Calculated properties

According to HISS, Co2HfSi2 (space group I4/mmm) (-1% biaxial strain in the (110) plane) has a lowest zone-center optical phonon frequency (negative if imaginary) of 145.8 1/cm. According to HSE06+D3(BJ), W2MoS5Se (space group Cm) has a computed smallest direct gap of 2.033 eV and a direction-averaged hole mass mh (harmonic mean) of 0.580 m_0. At the vdW-DF-C09 level, SrCaIr4Ge4 (space group Cmmm) shows an electronic density of states near the Fermi level (within about 0.2 eV) of 0.276 states/eV per atom. According to GGA-PBEsol, SnCo₂Sc (space group Fm3̄m, No. 225) (remark: without LO-TO splitting) has an ω_max(Γ) of 265 1/cm. According to r²SCAN, ZnMg₆S₂Se₅ (space group R3m, No. 160) has a density ρ of 3.217 g cm⁻³, an avg. NN distance rNN of 2.495 angstrom, a unit-cell parameter a of 4.116 angstrom, a unit-cell edge length c of 70.75 angstrom and a mean distance between the magnesium site and the 4 closest atoms of 2.529 angstrom. At the r2SCAN+rVV10 level, HfPd₅ (space group Cmmm, No. 65) shows an electronic density of states near the Fermi level (within about 0.2 eV) of 0.363 states/eV per atom. At the r²SCAN level, CuPdPtCr (space group F222, No. 22) shows a mean atomic volume of 14 A^3/atom. According to BEEF-vdW, RbMgRhCl6 (space group P312) has a mean atomic volume of 29 A^3/atom. At the MACE-MPA-0 (machine-learned potential) level, NbY₆S₁₂ (space group R3̄, No. 148) shows a K0 of 58 GPa. According to r²SCAN, Os₂Ca₂Ge₂C (space group C2/m, No. 12) has an electronic density of states near the Fermi level (within about 0.2 eV) of 0.327 states/eV per atom. According to optB88-vdW, OsPdAs (space group F-43m) (remark: without LO-TO splitting) has an ω_max(Γ) of 229 1/cm. At the r²SCAN level, zircon-type LuPO₄ (-3% uniaxial strain along [001]) (remark: without LO-TO splitting) shows an ω_max(Γ) of 1085 1/cm. In experiments on unstrained LuPO4 (I41/amd), the highest zone-centre phonon is 1069 cm⁻¹ (single crystal, polarized micro-Raman at room temperature).